Calculated properties

compound	symmetry	system	theory	remark	result	experiment
titanium gold carbide (Ti3AuC)	Pm-3m, #221	Hf incorporated on the Ti sublattice (Hf_Ti), substituted fraction x = 1/21	SOGGA	doubtful: it includes the strain energy of another functional's geometry	substitution energy 0.2 eV	-
InGaAl2B2As6	Pm, #6	-	TPSS	doubtful: it includes the strain energy of another functional's geometry	energy of mixing from InAlBAs3 and GaAlBAs3 in the Pm structure 2.574 meV/atom	-
ZrAl2Si	I4/mmm	-	vdW-DF-C09	doubtful: it includes the strain energy of another functional's geometry	formation energy -0.5 eV/atom	-
strontium antimonide (Sr2Sb)	I4/mmm, #139	(1 0 0) slab, thickness t = 4.9 Å	HSE	-	electron affinity 2.1 eV	-
ZrSe2Br2	P-1, #2	2D slab, 1 ML	DFT-LDA	doubtful: it includes the strain energy of another functional's geometry	formation energy -1.3 eV/atom	-
zinc carbodiimide	I-42d, #122	-	mBJ	-	calculated band gap 5.2 eV	band gap 4.32 eV (indirect gap)
intermetallic Mg2Cu	Fddd, #70	neutral Mg vacancy (V_Mg) (site 1 of 2), Cu-rich case, periodic cell with 36 atoms	PET-MAD-S 1.6 (machine-learned potential)	-	formation energy 1.3 eV	-
hafnium niobium sulfide (Hf4NbS10)	C2/m, #12	-	rVV10	-	calculated band gap 0.0 eV	-
intermetallic VCo7	Fm-3m, #225	neutral Co vacancy (Vac_Co) (next to 10 Co and 2 V), Co-rich case, periodic cell with 32 atoms	GGA-PBEsol	doubtful	formation energy 2.1 eV	-
chromium zirconium tantalum carbide (CrZrTaC3)	Imm2, #44	(0 1 0) slab, thickness t = 8.9 Å	HSEsol	-	density of states within about 0.2 eV of the Fermi level 0.166 states/eV per atom; spin polarisation near the Fermi level 12.03 %; largest spin moment on one atom 2.612 μB	-
intermetallic Mo5Ag	P2/m, #10	-	DFT-LDA	-	density of states within about 0.2 eV of the Fermi level 0.618 states/eV per atom	-
intermetallic InSn	Pmmn, #59	Zn incorporated on the In sublattice (Zn_In), dopant: Zn, 25%	GGA-PBEsol	doubtful: the k-mesh, or the interpolation on it, may be too coarse	lattice constant a 3.401 Å; lattice constant b 4.097 Å; lattice constant c 7.115 Å	-